DFT results

| formula | symmetry | system | theory | result | measured |
|---|---|---|---|---|---|
| CsB<sub>3</sub>O<sub>5</sub> | P2<sub>1</sub>2<sub>1</sub>2<sub>1</sub> | r2SCAN-optimized structure | evGW0 | computed band gap E<sub>g</sub> 9.2 eV | optical gap = 7.42 eV (absorption edge) |
| Cs2In2(Te4O10)(TeO3)2 | P-1 | - | r2SCAN+D3 | cell volume per atom 18 Å3/atom | volume = 17.95 Å³/atom (298 K, diffraction) |
| anatase TiO2 | I41/amd | - | BLYP | cell volume per atom 12 Å3/atom | volume = 11.35 Å³/atom (298 K, diffraction) |
| hexagonal Ti<sub>5</sub>Si<sub>3</sub> | - | - | HSE06+D3 | bulk modulus K 175 GPa | bulk modulus = 140 GPa (single crystal, Hill average of elastic constants measured by resonance) |
| wurtzite ZnS | - | - | LAK | unit-cell edge length a 3.853 Å; c-axis lattice parameter 6.335 Å | a = 3.84, c = 6.28 Å (wurtzite) |
| monoclinic CuF<sub>2</sub> | P2<sub>1</sub>/c | - | r2SCANh | computed smallest direct gap 3.48 eV | - |
| Sn<sub>3</sub>Lu<sub>5</sub> | P6<sub>3</sub>/mcm | - | DFT (PBEsol) | unit-cell edge length a 8.653 Å; c-axis lattice parameter 6.283 Å | - |
| brucite MgO<sub>2</sub>H<sub>2</sub> | - | - | hybrid DFT (HSE06) | unit-cell edge length a 3.152 Å; c-axis lattice parameter 4.811 Å | a = 3.147, c = 4.769 Å (brucite) |